Ca2Os2Ge2C (C2/m)
functional: DFT (r2SCAN)
shortest Os nearest-neighbour distance: 1.867 angstrom
maximum first-shell bond length around osmium: 1.867 angstrom

In2Ga3N5 (I-4m2)
functional: DFT (r2SCAN)
ΔEf: -0.38 eV/atom

AsB2Sb (R3m)
functional: evGW0@r2SCAN
calculated minimum direct band gap: 2.013 eV

Al3Hf2Zr (Cmmm)
functional: PET-OMat-S (machine-learned potential)
lowest q = 0 optical phonon frequency ν_opt (minus sign if imaginary): 118.4 cm-1

ordered Ga0.75Al0.25Sb (Amm2), +2.4% uniaxial strain along [001], other dimensions held
functional: DFT (LDA)
remark: without LO-TO splitting
ω_max(Γ): 319 cm-1

GaO8P2Rb3 (C2/m)
functional: r2SCANh
calculated band gap: 6.00 eV

TiWMo2Si8 (P4/mmm)
functional: MS0
ΔEf: -0.24 eV/atom

CaNiSn (P4/nmm)
functional: PET-OMat-S (machine-learned potential)
lowest q = 0 optical phonon frequency ν_opt (minus sign if imaginary): 38.14 cm-1

PtS4Sn (C2/m)
functional: r2SCAN+rVV10
calculated band gap: 1.37 eV

LaRhSi (P4/nmm), on the lattice of CaRhSi
functional: hybrid DFT (HSE06)
density of states N(E) averaged over approximately EF ± 0.2 eV: 0.643 states/eV per atom

Al4Co3Ir (P4/mmm)
functional: hybrid DFT (HSE06)
remark: without LO-TO splitting
ω_max(Γ): 461 cm-1

AlGa2Ge2IrSc3 (Amm2)
functional: DFT (r2SCAN)
λep: 0.268
electron mean free path at 300 K: 8.361 nm

ε-Fe3N
functional: r2SCAN+rVV10
magnetic moment per atom: 1.77 μB per atom
experimental value: saturation moment per atom = 1.5 μB (ε)

GeHInSr (P3m1)
functional: DFT (LDA)
cell volume per atom: 20.6 Å3/atom

Zr2SnS2Se4 (P3m1)
functional: rVV10
G_VRH: 21.02 GPa
VRH-averaged elastic modulus E: 52.82 GPa
C11: 109.3 GPa
C12: 27.28 GPa
C13: 13.46 GPa

Al4SbBi3 (P-43m)
functional: DFT (r2SCAN)
directional harmonic mean hole mass ⟨1/mh*⟩⁻¹: 0.075 m_e

ordered K0.5Na0.5Mg0.25Zn0.75P (Fmm2), +2% uniaxial strain along [100]
functional: DFT (r2SCAN)
ΔE vs. the undeformed cell: 2.040 meV atom⁻¹
uniaxial tensile stress (negative in compression): 1.478 GPa

AgCd2AlTe4 (I-42m), at 1.5 GPa
functional: r2SCAN+D3(BJ)-ATM
mean high-frequency relative permittivity: 7.517
long-wavelength index of refraction (isotropic average): 2.742

AsGeRu2Y (I4mm)
functional: HSE03
lowest q = 0 optical phonon frequency ν_opt (minus sign if imaginary): 124.8 cm-1

ordered RbBr0.2I0.8 (I4/mmm)
functional: DFT (PBEsol)
cell volume per atom: 46.9 Å3/atom

ordered ZnS0.6Te0.4 (C2), -3% uniaxial strain along [010]
functional: DFT (LDA)
ΔE vs. the undeformed cell: 3.323 meV atom⁻¹
uniaxial tensile stress (negative in compression): -1.559 GPa

CoFeGe4Mn2Y2 (C222)
functional: MACE-MPA-0 (machine-learned potential)
ΔEf: -0.53 eV/atom

AlZn3 (C2/m), +2% biaxial strain in the (010) plane
functional: DFT (PBEsol)
remark: doubtful: the k-mesh, or the interpolation on it, may be too coarse
cell volume per atom: 14.9 Å3/atom

Au2LaPd3 (P6/mmm)
functional: WC
density of states N(E) averaged over approximately EF ± 0.2 eV: 0.397 states/eV per atom

ordered Mg0.25Cd0.5Zn0.25Se (Amm2)
functional: DFT (PBEsol)
calculated band gap: 0.97 eV

Br2CdI4Sn2 (C2/m)
functional: DSH
calculated band gap: 3.26 eV

Cr4Ru (I4/m)
functional: DFT (r2SCAN)
unit-cell edge length a: 6.438 angstrom
c: 2.855 angstrom
mass density: 8.675 g cm⁻³
average nearest-neighbor distance: 2.465 angstrom
shortest Cr nearest-neighbour distance: 2.443 angstrom
maximum first-shell bond length around chromium: 2.992 angstrom

O4Os (I-42m), at 8 GPa
functional: DFT (LDA)
calculated minimum direct band gap: 2.758 eV

BGaIn2Sb4 (Pmm2)
functional: DFT (PBEsol)
incompressibility: 53 GPa

FeSi2 (P42/mnm)
functional: SevenNet-0 (machine-learned potential)
cell volume per atom: 15.3 Å3/atom
experimental value: FeSi2 (P4/mmm): volume = 12.47 Å³/atom (diffraction)

Ag2S2Sr (P-3m1)
functional: PET-OMat-S (machine-learned potential)
remark: without LO-TO splitting
ω_max(Γ): 243 cm-1

I6K2Te (Fm-3m)
functional: DFT (r2SCAN)
cell volume per atom: 44.5 Å3/atom